Cd4OS3 (Pmn21, orthorhombic)
functional: SevenNet-l3i5 (machine-learned potential)
bulk modulus: 61 GPa

LiTaF6 (P42/mcm)
functional: HSE06
theoretical smallest direct gap: 8.123 eV
hole mass (harmonic mean over directions): 3.728 m_e
shear modulus (Hill average): 7.17 GPa
Young's modulus (Hill average): 19.92 GPa
elastic constant C11: 72.38 GPa
elastic constant C12: 11.12 GPa

CBr3F3Ge (C2/m, monoclinic), on the lattice of CCl3F3Ge
functional: SOGGA11
hole mass (harmonic mean over directions): 2.245 m_e

Ni3Cu2Ga (Cmmm, orthorhombic), +1% uniaxial strain along [001]
functional: r²SCAN
lattice constant a: 3.668 Å
lattice constant b: 10.87 Å
lattice constant c: 3.372 Å
density: 9.210 g/cm³
mean distance to the nearest neighbour: 2.465 Å
shortest distance from Ga to its first shell of neighbours: 2.469 Å

AcRuCoO6 (P-31m, trigonal)
functional: PBEsol
remark: doubtful
volume: 13 Å³ per atom

Rb3FeH6 (Fm-3m)
functional: MACE-MPA-0 (machine-learned potential)
formation energy: -0.2 eV per atom

UCuSn (P63/mmc, hexagonal)
functional: AM05
magnetic moment: 0.8 μB per atom

SrY2S3 (P-3m1, trigonal), P3m1 order with 33% unlike pairs
functional: PBEsol
remark: doubtful: a label or description may not fit the structure that was computed
density of states within about 0.4 eV of the Fermi level: 0.341 states/eV per atom
energy relative to the P-3m1 order with 33% unlike pairs: 3.023 meV/atom

NbTa2Ge2Si4 (Fmm2)
functional: r2SCAN+SOC
density of states within about 0.2 eV of the Fermi level: 0.277 states/eV per atom

PbVF6 (R-3, rhombohedral)
functional: PET-OMat-S (machine-learned potential)
volume: 19 Å³ per atom

Co3BSn (Pm-3m, cubic)
functional: r²SCAN
density of states within about 0.2 eV of the Fermi level: 0.681 states/eV per atom

Cs2AgRhCl6 (Fm-3m, cubic)
functional: EV93
median energy of the optical transitions: 4.268 eV

CmCl3 (P63/m)
functional: HSE06
theoretical band gap: 5.4 eV

ordered GeSe0.5Te0.5, two-dimensional crystal
functional: N12-SX
remark: doubtful: it relaxed to a cell whose proportions differ from the given one's by over 8%
theoretical smallest direct gap: 1.299 eV

Fe2BiSbO8 (Immm, orthorhombic)
functional: HSE06
theoretical smallest direct gap: 0.838 eV
largest spin moment on one atom: 2.339 μB

Ni3Si4 (C2/m, monoclinic), +2.4% biaxial strain in the (010) plane
functional: r²SCAN
mean in-plane stress, positive in tension: 6.285 GPa

SnCo2SeS2 (C2/m, monoclinic)
functional: HSE06
remark: doubtful: it includes the strain energy of another functional's geometry
formation energy: -0.3 eV per atom

Pb3Sc2O6 (I4/mmm, tetragonal)
functional: r²SCAN
hole mass (harmonic mean over directions): 0.972 m_e

VNbO5 (P4/nmm, tetragonal), +1.5% uniaxial strain along [100], other dimensions held
functional: optB88-vdW
hole mass (harmonic mean over directions): 2.284 m_e
energy relative to the unstrained cell: 1.808 meV/atom
uniaxial stress, positive in tension: 2.908 GPa

A15 Mo3Ge, at 4.5 GPa
functional: PBEsol
theoretical band gap: 0.0 eV
experiment: Mo3Ge (Pm-3n) at ambient pressure: band gap 0 eV (a metal, no gap)

fcc argon, +1.6% biaxial strain in the (111) plane, other dimensions held
functional: r2SCAN+D3(BJ)
electron effective mass: 0.57 electron masses
experiment: unstrained Ar (solid, Fm-3m): electron mass 0.5 m_e (from Wannier series of Xe impurity, impurity exciton spectra)

K2NiF4-type Ba2ZrO4, +3% uniaxial strain along [001]
functional: r²SCAN
onset of strong absorption (10 per μm): 4.619 eV
reflectance at 589 nm: 12.69 %
refractive index at 589 nm: 2.107
extinction coefficient at 589 nm: 0.000
refractive index at 193 nm: 2.326
extinction coefficient at 193 nm: 1.030

MnIr4CuCd2 (P4/mmm)
functional: r²SCAN
theoretical band gap: 0.0 eV

Nb4Ga3 (P6/mmm), +1% uniaxial strain along [1-100], other dimensions held
functional: r²SCAN
density of states within about 0.2 eV of the Fermi level: 0.760 states/eV per atom
energy relative to the unstrained cell: 1.149 meV/atom
uniaxial stress, positive in tension: 2.525 GPa